DFT results

Within HSE06, BaGa2GeO6 [R3] (R3 order with 67% unlike pairs) is found to have a density of 5.306 g cm⁻³ and a mean NN distance of 1.993 angstrom. SiH4 [I-43m] (at 1 GPa) was studied in r2SCAN+D3(BJ), where its m_h* (harmonic average over directions) equals 1.075 m0. Within PBEsol, tetragonal LiAgCrO4 [I-4, No. 82] is found to have a V/N of 14 Å3/atom. Within HSE06+D3(BJ), triclinic C5H5N3O [P-1, No. 2] (at p = 8 GPa) is found to have a calculated direct gap E_g,dir of 3.394 eV. Within SCAN, trigonal ordered Mg0.125Cd0.5Zn0.375Te [P3m1, No. 156] (remark: doubtful: it includes the strain energy of another functional's geometry) is found to have an enthalpy of formation of -0.5 eV atom⁻¹. trigonal KCdInCl6 [P312, No. 149] was studied in PET-MAD-S 1.6+D3(BJ) (machine-learned potential), where its enthalpy of formation equals -1.7 eV atom⁻¹. Within rMS-RPBEl, purple plague (AuAl2) is found to have a V/N of 18 Å3/atom. Measurements on it find a volume of 18.00 Å³/atom (diffraction). L10 NiPt [P4/mmm, No. 123] (shear strain of +1.5% between the [001] and [100] directions) was studied in HSE06, where its calculated band gap equals 0.0 eV. As measured, unstrained Pt0.5Ni0.5 (alloy, disordered fcc, Fm-3m) has a band gap of 0 eV (a metal, no gap). Within HSE06, tetragonal Y4ZrN5 [I4/m, No. 87] is found to have a V/N of 14 Å3/atom. triclinic HfPtTe4 [P1, No. 1] was studied in rev-vdW-DF2, where its enthalpy of formation equals -0.5 eV atom⁻¹. ScCrB4 [Cmmm] was studied in revTPSS, where its DOS near E_F (about ±0.4 eV) equals 0.232 states/eV per atom. orthorhombic Hf3NiO [Cmcm, No. 63] was studied in HSE06, where its DOS near E_F (about ±0.2 eV) equals 0.442 states/eV per atom. monoclinic S (sulfur) [C2/m, No. 12] was studied in r2SCAN+D3(BJ), where its a equals 10.53 angstrom, its unit-cell parameter b equals 7.482 angstrom, its length of lattice vector c equals 5.266 angstrom, its density equals 2.252 g cm⁻³, its mean NN distance equals 1.874 angstrom and its β (conventional cell) equals 114.3 degrees. Measurements on S (rhombic α, Fddd) find a density of 2.07 g/cm³ (293 K). Within r2SCANh, orthorhombic RbZnAuTe2 [Cmme, No. 67] is found to have a calculated direct gap E_g,dir of 2.718 eV. Within TASK, tetragonal ordered Cd0.2Zn0.8Se [I-4m2, No. 119] is found to have a m_h* (harmonic average over directions) of 0.350 m0. tetragonal MgC2 (magnesium acetylide) [P42/mnm, No. 136] (+3% isotropic strain within the (100) plane) was studied in HSE06 (remark: doubtful), where its m_h* (harmonic average over directions) equals 1.925 m0. tetragonal YPt2Ge2 [P4/nmm, No. 129] (at p = 9 GPa) was studied in PBEsol, where its DOS near E_F (about ±0.2 eV) equals 0.450 states/eV per atom. Within MACE-MPA-0 (machine-learned potential), rhombohedral Ni3Pb4 [R-3m, No. 166] is found to have a Voigt–Reuss–Hill shear modulus of 26.19 GPa, a modulus of elasticity (Hill average) of 69.76 GPa, an elastic stiffness constant C11 of 100.5 GPa, an elastic stiffness constant C12 of 49.00 GPa, an elastic stiffness constant C13 of 60.84 GPa and an elastic stiffness constant C33 of 81.35 GPa. Within r2SCAN, Nb2Pd7 [C2/m] is found to have an average first-shell bond length around the Pd site of 2.806 angstrom. orthorhombic CdFe2O4 (cadmium ferrite) [Imma, No. 74] was studied in HSE03, where its V/N equals 12 Å3/atom. cubic Cs2TlAlCl6 [Fm-3m, No. 225] (-0.75% isotropic strain within the (111) plane) was studied in PBEsol (remark: doubtful), where its electron effective mass equals 0.41 m0. trigonal MgHgBeS3 [P3m1, No. 156] was studied in PET-MAD-S 1.6+D3(BJ) (machine-learned potential), where its enthalpy of formation equals -1.0 eV atom⁻¹. GeSe2 [Fdd2] (+1.8% shear strain between [100] and [010]) was studied in r2SCAN, where its electron effective mass equals 2.82 m0. α-B [R-3m] (+1.6% uniaxial strain along [11-20], other dimensions held) was studied in PBEsol, where its calculated direct gap E_g,dir equals 1.815 eV. As measured, B (amorphous) has a smallest direct gap of 1.38 eV (film, from spectral dependence of imaginary permittivity, optical constants). Within HSE06, HgScAu [Cmcm] is found to have a calculated band gap of 0.0 eV. tetragonal LaY2Co2B2N3 [I4/mmm, No. 139] was studied in r2SCAN (remark: doubtful: it includes the strain energy of another functional's geometry), where its enthalpy of formation equals -1.2 eV atom⁻¹. orthorhombic TiCl2 (titanium dichloride) [Fmm2, No. 42] (+0.5% isotropic strain within the (010) plane) was studied in PET-OMat-S+D3(BJ) (machine-learned potential), where its E(ε) − E(0) equals 0.488 meV per atom and its average in-plane stress (tensile positive) equals 0.805 GPa. tetragonal ordered Mg3Sn0.5Si0.5O [P4/mmm, No. 123] was studied in SevenNet-l3i5 (machine-learned potential) (remark: without LO-TO splitting), where its highest Γ-point phonon frequency equals 464 cm^-1. Within r2SCAN, monoclinic Y6Si2PTe3 [C2/m, No. 12] (+3% isotropic strain within the (001) plane) is found to have a longest Si bond length in the first coordination shell of 2.937 angstrom and a lattice strain perpendicular to the (001) planes of -2.132 %. orthorhombic BeSe2 [Pnnm, No. 58] (at p = 6 GPa) was studied in GFN1-xTB (tight binding), where its V/N equals 16 Å3/atom. trigonal IrSeF [P3m1, No. 156] (in the unit cell of IrSF) was studied in rev-vdW-DF2, where its bulk modulus K equals 96 GPa. ScPS2Se2 [P1] was studied in HSE06, where its electron effective mass equals 0.94 m0.